According to r²SCAN and r²SCAN+rVV10, 6H-CsCdCl3 has an ε∞ of 3.09, a lattice contribution to the static dielectric constant of 5.37, a refractive index of 1.76, an optical anisotropy Δn of 0.014, an electronic zero-frequency reflectivity R(0) of 0.076 and an electronic polarisability of 14.2 Å³ per formula unit. When CsCdCl3 (P63/mmc) is measured, the refractive index is 1.75 (at 589 nm, along c, grain immersion in white light). At the r²SCAN+U and HSE06 level, Cs2KTiF6 (Immm) shows an ε∞ of 2.20, a lattice contribution to the static dielectric constant of 5.26, a refractive index of 1.48, an optical anisotropy Δn of 0.003, an electronic zero-frequency reflectivity R(0) of 0.038 and an electronic polarisability of 12.9 Å³ per formula unit.